DFT results

We ran r²SCAN+rVV10 on LiAuTe (F-43m) and found that its ΔE_f is -0.58 eV/atom.
When Li3Ga8 (Immm) is calculated with PBE, the ΔE_f is -0.14 eV/atom.
When GdNi3B2 (P6/mmm) is calculated with r2SCAN, the ΔE_f is -0.42 eV/atom.
We ran r2SCAN on ZnRh2O4 spinel and found that its ΔE_f is -1.15 eV/atom.
We ran r2SCAN on Ga5Al6 (I4/mmm) and found that its ΔE_f is 0.07 eV/atom.
Experimentally, GeO2 (hexagonal, P3121) has a formation enthalpy of -132.58 kcal/mol (298 K, fluorine bomb calorimetry). We ran r²SCAN+rVV10 on GeO2 (P-3m1) and found that its ΔE_f is -1.71 eV/atom.
When GdOsH4 (C2221) is calculated with r2SCAN, the ΔE_f is -0.44 eV/atom.
When Rb2TlH3S3 (Cm) is calculated with HSE06, the ΔE_f is -0.65 eV/atom.
We ran r²SCAN+D4 on Hg2IF3 (P3m1) and found that its ΔE_f is -1.23 eV/atom.
When FeTi3Te6 (P-31m) is calculated with r2SCAN, the ΔE_f is -0.68 eV/atom.
When LiBO2 (P21/c) is measured, the formation enthalpy is -1022 kJ/mol (at 298 K). We ran r2SCAN on LiBO2 (I-42d) and found that its ΔE_f is -2.56 eV/atom.
When Li3(N3)Cl2 (C2/m) is calculated with r2SCAN, the ΔE_f is -1.11 eV/atom.